Calculated properties

| compound | symmetry | case | theory | remark | result | measured |
|---|---|---|---|---|---|---|
| orthorhombic TiRuSi (titanium ruthenium silicide) | Pnma | -4.5% biaxial strain in the (001) plane, other dimensions held | PBEsol | - | calculated bandgap energy 0.00 eV | - |
| Ti2GaN MAX phase | - | +0.8% uniaxial strain along [1-100] | r2SCAN | - | mean density of states in a window of roughly ±0.2 eV centred on EF 0.405 states/eV per atom; E_strained − E_unstrained 0.736 meV per atom; uniaxial stress (tension positive) 2.232 GPa | - |
| orthorhombic Ag2SiSe2S | Cmc2_1 | - | r2SCAN | - | atomic volume 23.3 A^3/atom | - |
| tetragonal LuNb2Al4 intermetallic | I4/mmm | - | PBEsol+SOC | - | mean density of states in a window of roughly ±0.2 eV centred on EF 0.497 states/eV per atom | - |
| trigonal SrLaZn2Si2 (strontium lanthanum zinc silicide) | P-3m1 | +2.25% biaxial strain in the (0001) plane | PBEsol | - | mean density of states in a window of roughly ±0.2 eV centred on EF 0.424 states/eV per atom; E_strained − E_unstrained 10.20 meV per atom; mean in-plane stress (negative in compression) 3.196 GPa | - |
| monoclinic Ge6Se5Te | C2/m | +3% uniaxial strain along [100] | PBEsol | - | E_strained − E_unstrained 4.586 meV per atom; uniaxial stress (tension positive) 2.313 GPa | - |
| monoclinic Na2VS2F | C2/m | +2.25% shear strain between [010] and [100] | optPBE-vdW | - | mean density of states in a window of roughly ±0.4 eV centred on EF 0.432 states/eV per atom; maximum local spin moment 1.519 Bohr magnetons | - |
| tetragonal CS2 | P4_2/mnm | at 3 GPa | DD-r2SCANH | - | calculated minimum direct band gap 4.277 eV | - |
| AlGa | Cmcm | - | HSE06 | doubtful: it relaxed to a cell whose proportions differ from the given one's by over 8% | formation energy from the elements 0.16 eV atom⁻¹ | - |
| monoclinic H2MnO2 | C2/m | -1% biaxial strain in the (001) plane | vdW-DF-C09 | - | maximum local spin moment 4.466 Bohr magnetons; E_strained − E_unstrained 1.006 meV per atom; mean in-plane stress (negative in compression) -1.696 GPa | unstrained H2MnO2 (P-3m1): ordered moment 4.95 μB (powder, for Mn, low-temperature magnetic structure determination) |
| cubic Pb2FeH6 (lead iron hydride) | Fm-3m | - | SCAN | - | E_onset (α = 10 μm⁻¹) 2.758 eV; power reflection coefficient at 589 nm 30.29 %; real part of the complex refractive index at 589 nm 3.443; absorption index k at 589 nm 0.126; real part of the complex refractive index at 193 nm 1.480; absorption index k at 193 nm 2.997 | - |
| cubic Pt7Al intermetallic | Fm-3m | at 2 GPa | LDA | doubtful | mean density of states in a window of roughly ±0.2 eV centred on EF 1.034 states/eV per atom | - |
| rhombohedral Sc4AuAg2Cd intermetallic | R-3m | +1% uniaxial strain along [0001] | PET-OMat-S (machine-learned potential) | - | E_strained − E_unstrained 0.738 meV per atom; uniaxial stress (tension positive) 1.126 GPa | - |
| SrV10O15 | Cmce | +1% uniaxial strain along [010] | PBEsol | without LO-TO splitting | highest-frequency Γ mode without LO–TO splitting 727 cm⁻¹ | - |
| orthorhombic UAu2 intermetallic | Cmmm | +3% biaxial strain in the (001) plane, other dimensions held | r2SCAN | - | net spin moment 0.00 Bohr magnetons per atom | - |
| rammelsbergite (NiAs2) | Pnnm | - | r2SCAN+rVV10 | - | atomic volume 16.1 A^3/atom | volume 16.29 Å³/atom (diffraction) |
| LiZrRhGe | F-43m | - | PBEsol | without LO-TO splitting | highest-frequency Γ mode without LO–TO splitting 406 cm⁻¹ | - |
| WPd8 | I4/mmm | on the lattice of WRu8 | MACE-MPA-0 (machine-learned potential) | - | modulus of rigidity (Hill average) 93.15 GPa; Hill-averaged Young's modulus 251.1 GPa; second-order elastic constant C11 426.0 GPa; second-order elastic constant C12 154.4 GPa; second-order elastic constant C13 243.5 GPa; second-order elastic constant C33 343.3 GPa | - |
| tetragonal Sr4ZnCdGe4O2S12 | P-4 | - | PBEsol | - | modulus of rigidity (Hill average) 21.29 GPa; Hill-averaged Young's modulus 55.42 GPa; second-order elastic constant C11 78.58 GPa; second-order elastic constant C12 37.37 GPa; second-order elastic constant C13 26.52 GPa | - |
| NiAs-type TiSb | - | - | PBEsol | - | atomic volume 21.3 A^3/atom | volume 22.91 Å³/atom (diffraction) |
| orthorhombic ScGeTe4 | Cmc2_1 | - | LDA | - | mean density of states in a window of roughly ±0.4 eV centred on EF 0.435 states/eV per atom | - |
| thortveitite (Sc2Si2O7) | C2/m | at 3 GPa | r2SCAN | - | hole effective mass (harmonic mean over directions) 2.958 m₀ | - |
| trigonal WTi2S2Se4 | P3m1 | -1% biaxial strain in the (0001) plane | r2SCAN+D3(BJ) | - | calculated bandgap energy 0.00 eV | - |
| rhombohedral MgAl2PbO6 (magnesium aluminum lead oxide) | R3 | - | MACE-MPA-0 (machine-learned potential) | - | second-order elastic constant C44 73.25 GPa; ν_VRH 0.280; longitudinal wave speed cL in a polycrystal 6.721 km s⁻¹; shear sound speed (polycrystalline) 3.714 km s⁻¹; ΘD (elastic) 563.6 K | - |
| tetragonal SrPbW2O8 (strontium lead tungsten oxide) | I-4 | - | PBEsol | - | hole effective mass (harmonic mean over directions) 2.154 m₀ | - |
| triclinic C9H8BrNO2 | P-1 | at 4 GPa | HSE06+D3 | - | atomic volume 8.8 A^3/atom | C9H8BrNO2 (P-1) at ambient pressure: volume 11.08 Å³/atom (296 K, diffraction) |
| PtAg | R-3m | +1% biaxial strain in the (0001) plane, other dimensions held | PET-OMat-S (machine-learned potential) | - | E_strained − E_unstrained 3.591 meV per atom; mean in-plane stress (negative in compression) 3.400 GPa | - |
| tetragonal Cs2Sr2PAs | P4mm | - | PET-OMAD-S (machine-learned potential) | - | formation energy from the elements -0.79 eV atom⁻¹ | - |
| triclinic Hf3PtSe8 (hafnium platinum selenide) | P1 | -2% biaxial strain in the (001) plane | HSE06+D3 | - | atomic volume 24.0 A^3/atom | - |
| In3GaPAs3 | P3m1 | +1.5% biaxial strain in the (0001) plane, other dimensions held | rMS-RPBEl | - | E_strained − E_unstrained 5.043 meV per atom; mean in-plane stress (negative in compression) 1.875 GPa | - |
| Mg2PdAl | P4/mmm | - | r2SCAN | - | mean density of states in a window of roughly ±0.2 eV centred on EF 0.324 states/eV per atom; mean Fermi speed 9.560 10⁵ m/s; modulus of rigidity (Hill average) 35.47 GPa; Hill-averaged Young's modulus 93.30 GPa; second-order elastic constant C11 98.78 GPa; second-order elastic constant C12 73.49 GPa | - |
| triclinic AlIn2Se3 (aluminum indium selenide) | P1 | +1.2% uniaxial strain along [010] | rev-vdW-DF2 | - | calculated minimum direct band gap 0.609 eV | - |